Computed values

Co₂Al intermetallic (space group P-3m1, #164), V_Al× defect, 36-atom cell, Al-rich; SevenNet-0 (machine-learned potential); E_f 3.16 eV
ScCu₂InO₄ (scandium copper indium oxide) (space group P-3m1, #164); MACE-MPA-0 (machine-learned potential); modulus of rigidity (Hill average) 36.15 GPa; Hill-averaged Young's modulus 98.79 GPa; elastic constant C11 175.5 GPa; elastic constant C12 71.13 GPa; elastic constant C13 86.01 GPa; elastic constant C33 316.2 GPa
marcasite-type CuSe₂, (100)-oriented surface, 10.1 Å film; revPBE (remark: doubtful: it includes the strain energy of another functional's geometry); surface energy σ 0.35 J m⁻²
MgCd₂Se₃ (magnesium cadmium selenide) (space group P6₃mc, #186), (10-10)-oriented surface, 7.5 Å film; HSE06@PBE; calculated energy gap 2.38 eV
AlWMo intermetallic (space group I4mm, #107), (100)-oriented surface, 4.8 Å film; optB88-vdW; E_vac − EF 3.76 eV
GaP (gallium phosphide), (110)-oriented surface, 11.5 Å film; DFT (LDA); electron affinity χ 4.45 eV; vs lab value: electron affinity = 3.74 eV ((110) face, photoemission ionisation energy less the band gap)
ScAgP₂S₆ (space group P-31c, #163), 2D sheet, 1 layer; DFT (LDA); calculated direct band gap 1.940 eV
CuAu intermetallic (space group C2/m, #12); DFT-PBE; cell volume per atom 15.4 A^3/atom; vs lab value: CuAu (P4/mmm): volume = 14.39 Å³/atom (diffraction)
SrGe2 (space group P-3m1), (11-20) surface, 10.3 Å film; revTPSS; E_vac − EF 3.51 eV
SrCdGeTe₄ (space group P-42m, #111); DFT-PBE; E_form -0.61 eV per atom
B27 TiSi, Tiᵢ× defect, 32-atom cell, Ti-rich; PET-OMat-S (machine-learned potential); E_f 5.00 eV
NaAgSn intermetallic (space group P6₃/mmc, #194), In_Sn defect, 1 in 12; PET-OMat-S (machine-learned potential); substitution energy E_sub 0.07 eV
Cu (space group Fm-3m), Pd substituting for Cu, 1 in 27; DFT-PBEsol; cell length a 3.582 angstrom; mean dopant-site bond length (CN = 12) 2.562 angstrom; volume change per atom 1.376 %
ordered InAs₀.₅Sb₀.₅ (space group P3m1, #156), (11-20)-oriented surface, 4.4 Å film; RPBE; calculated energy gap 1.58 eV; vs lab value: InAs0.5Sb0.5 (alloy, zinc blende, F-43m): band gap = 0.11 eV (film, 5 K, magneto-infrared transmission)
Hg₂Zn₂S₃Se (space group P3m1, #156), (11-20)-oriented surface, 4.1 Å film; DFT-PBE; surface energy σ 0.14 J m⁻²
WN (tungsten nitride), (11-20) slab, about 7 Å thick, with Cr for the outermost W; DFT-PBE; magnetization M 0.49 μB per atom
Sn, (110) slab, about 10 Å thick; DFT-PBEsol; near-Fermi-level density of states (DOS, window half-width ≈ 0.2 eV) 0.557 states/eV per atom
ordered HgTe₀.₇₅S₀.₂₅ (space group P-43m, #215); DFT-PBEsol; cell length a 6.363 angstrom
PbSnSb₂ (lead tin antimonide) (space group P-6m2, #187), (11-20)-oriented surface, 7.7 Å film; DFT-PBE; surface energy σ 0.30 J m⁻²
ordered InP₀.₄As₀.₆ (space group R3m, #160), (11-20)-oriented surface, 6.5 Å film; rev-vdW-DF2; electron affinity χ 4.60 eV
WC-type NbN; PW91; near-Fermi-level density of states (DOS, window half-width ≈ 0.2 eV) 0.115 states/eV per atom
HfBiZn (space group P4/mmm), (110) surface, 6.8 Å film; DFT-r2SCAN (remark: doubtful: it includes the strain energy of another functional's geometry); surface energy σ 0.59 J m⁻²
TaNbW₂C₄ (tantalum niobium tungsten carbide) (space group P3m1, #156), V_C× defect (next to 3 Nb and 3 W), 32-atom cell; AM05; near-Fermi-level density of states (DOS, window half-width ≈ 0.4 eV) 0.347 states/eV per atom
bcc In, (110)-oriented surface, 16.2 Å film; PBE+D3; near-Fermi-level density of states (DOS, window half-width ≈ 0.2 eV) 0.533 states/eV per atom